According to r2SCAN+D3(BJ), Al1 B1 N1 Sb1 (P-6m2) has a calculated bandgap energy of 0.18 eV.
According to DFT (PBEsol), Cd2 S3 Se1 Zn2 (R3m) has an average volume per atom of 22.7 Å³ per atom.
According to AM05, rhombohedral BiFeO<sub>3</sub> (R3c) (remark: doubtful: it includes the strain energy of another functional's geometry) has a heat of formation of -1.17 eV per atom.
According to MACE-MPA-0 (machine-learned potential), Si3Ge3N8 (Pm) (-2.25% biaxial strain in the (001) plane) has an average volume per atom of 11.3 Å³ per atom.
According to vdW-DF-C09, a two-dimensional (2D) nanosheet of P has a conduction band minimum below the vacuum level of 4.28 eV.
According to DFT (PBEsol), C5 Ge1 (P3m1) has an average volume per atom of 7.6 Å³ per atom.
According to DFT (PBEsol), Bi1 S3 Sb1 (Pnma) (on the lattice of BiSbSe3) has an average nearest-neighbor distance of 2.590 Å and a S-site bond distance averaged over the first neighbor shell of 2.710 Å.
According to PBE+D3(BJ), wurtzite InN (P63mc) has a Hill shear modulus of 51.66 GPa, a Hill-averaged Young's modulus of 136.5 GPa, an elastic stiffness constant C<sub>11</sub> of 202.7 GPa, an elastic stiffness constant C<sub>12</sub> of 99.50 GPa, an elastic stiffness constant C<sub>13</sub> of 81.90 GPa and an elastic stiffness constant C<sub>33</sub> of 211.7 GPa. Measurements on InN (P63mc) find a C12 of 104 GPa (298 K). Measurements on InN (P63mc) find a C11 of 225 GPa (film, grazing-incidence inelastic x-ray scattering), a C13 of 108 GPa (film, grazing-incidence inelastic x-ray scattering) and a C33 of 265 GPa (film, grazing-incidence inelastic x-ray scattering).
At the DFT (PBEsol) level, Sr2Pd5Cd5 (P-6m2) (+2.4% biaxial strain in the (0001) plane) shows an average volume per atom of 21.4 Å³ per atom.
At the TPSS level, WMo intermetallic (R-3m) shows an electronic density of states near the Fermi level (within about 0.2 eV) of 0.764 states/eV per atom.
According to GLLB-SC, lead titanium oxide (PbTiO<sub>3</sub>) (R3m) (on the lattice of BaTiO3) has a calculated bandgap energy of 4.18 eV.
According to DFT (PBEsol), TaVCN (R3m) has an electronic density of states near the Fermi level (within about 0.2 eV) of 0.417 states/eV per atom and a Fermi velocity averaged over the Fermi surface of 4.705 10⁵ m/s.
According to DFT (PBEsol), zeta-Nb<sub>4</sub>C<sub>3</sub> has a lattice parameter a of 3.121 Å, a lattice parameter c of 30.41 Å, a crystallographic density D<sub>x</sub> of 7.914 g/cc, an average nearest-neighbor distance of 2.180 Å, a shortest Nb–X distance (X in the first shell) of 2.148 Å and a distance from niobium to the furthest atom in its first coordination sphere of 2.239 Å. When it is measured, a = 3.14, c = 30.1 Å (laitakarite type).
At the DFT (PBEsol) level, C1 Ge2 N4 (Aea2) shows a crystallographic density D<sub>x</sub> of 3.415 g/cc, an average nearest-neighbor distance of 1.568 Å, a lattice parameter a of 5.674 Å and a lattice parameter c of 5.108 Å.
At the r2SCAN meta-GGA level, cubic PbHfO<sub>3</sub> shows a crystallographic density D<sub>x</sub> of 10.31 g/cc, an average nearest-neighbor distance of 2.230 Å, a lattice parameter a of 4.119 Å and a mean distance between the hafnium site and the 6 closest atoms of 2.059 Å.
According to DFT (PBE), O6 Se1 W1 (Pmma) has an electronic density of states near the Fermi level (within about 0.4 eV) of 0.376 states/eV per atom.
At the DFT (PBE) level, C2 Si1 Sn1 (P-4m2) (remark: without LO-TO splitting) shows a highest optical phonon frequency at Γ of 679 cm^-1.
At the PET-OMat-S (machine-learned potential) level, MnCoPdNi intermetallic (Pmmm) (remark: without LO-TO splitting) shows a highest optical phonon frequency at Γ of 254 cm^-1.
At the DFT (PBEsol) level, iron cobalt nickel boride (Fe<sub>5</sub>CoNi<sub>2</sub>B<sub>8</sub>) (Pm) shows a heat of formation of -0.43 eV per atom.
At the PET-OMat-S (machine-learned potential) level, BaPI (Cc) (+0.8% biaxial strain in the (010) plane) shows an E(ε) − E(0) of 0.561 meV per atom and a mean in-plane stress σ<sub>∥</sub> (positive = tensile) of 0.310 GPa.
At the rVV10 level, WMoSTe3 (P3m1) (+1% uniaxial strain along [1-100]) shows an E(ε) − E(0) of 0.957 meV per atom and an applied uniaxial stress (σ > 0 for tension) of 1.249 GPa.
According to HSEsol, a sheet of V2O5 (+1.5% biaxial strain in its plane) has a calculated E<sub>g</sub> (direct) of 3.186 eV.
At the DFT (PBEsol) level, cubic SrRuO<sub>3</sub> (at 5 GPa) shows an electronic density of states near the Fermi level (within about 0.2 eV) of 0.605 states/eV per atom, a spin polarisation of the electronic states near the Fermi level of 9.20 % and a largest single-site spin moment (m<sub>max</sub>) of 0.888 Bohr magnetons. Experiment gives SrRuO3 (perovskite, Pnma) at ambient pressure an ordered moment of 1.4 μB (for Ru, neutron diffraction).
According to DFT (PBE), O6 Si2 Sn1 (C2) (-0.8% biaxial strain in the (001) plane) has a distance from oxygen to the furthest atom in its first coordination sphere of 1.652 Å and a strain perpendicular to the (001) plane of 0.343 %.
According to HSEsol, La4 Mg1 O1 S6 (P6<sub>3</sub>mc) (on the lattice of La4MnOS6) has a calculated E<sub>g</sub> (direct) of 3.864 eV.
At the PET-MAD-S 1.6 (machine-learned potential) level, Sc3InN4 (R-3m) shows an elastic stiffness constant C<sub>44</sub> of 118.0 GPa, a ν<sub>H</sub> of 0.215, a polycrystalline longitudinal elastic wave velocity v<sub>l</sub> of 8.316 km/s, a polycrystalline transverse sound velocity of 5.012 km/s and an elastic Debye temperature θ<sub>D</sub> of 729.3 K.
According to DFT (PBE), HfZr<sub>3</sub>Cu<sub>2</sub> intermetallic (P2/m) (+1.5% shear strain between [001] and [010]) has a calculated bandgap energy of 0.00 eV.
According to r2SCAN meta-GGA, Na2 S6 Te1 V3 (P-62m) (+2.25% shear strain between [0001] and [1-100]) has an electronic density of states near the Fermi level (within about 0.4 eV) of 0.417 states/eV per atom, an E(ε) − E(0) of 0.295 meV per atom and a τ<sub>shear</sub> of 0.221 GPa.
According to MACE-MPA-0 (machine-learned potential), indium gallium aluminum oxide (In<sub>2</sub>GaAlO<sub>6</sub>) (R3) has an elastic stiffness constant C<sub>44</sub> of 72.92 GPa, a ν<sub>H</sub> of 0.291, a polycrystalline longitudinal elastic wave velocity v<sub>l</sub> of 6.583 km/s, a polycrystalline transverse sound velocity of 3.571 km/s and an elastic Debye temperature θ<sub>D</sub> of 533.5 K.
At the PET-OMat-S (machine-learned potential) level, Al2 As2 Ga2 P1 Sb1 (Ama2) shows a K<sub>0</sub> of 61 GPa.
According to LAK, tin silicide (Sn<sub>2</sub>Si<sub>3</sub>) (Imm2) (remark: doubtful: so small a gap may close between the k-points) has a calculated bandgap energy of 0.08 eV.
According to HSE06 hybrid DFT, In8 S2 Se3 Te3 (P3m1) has a calculated E<sub>g</sub> (direct) of 0.725 eV.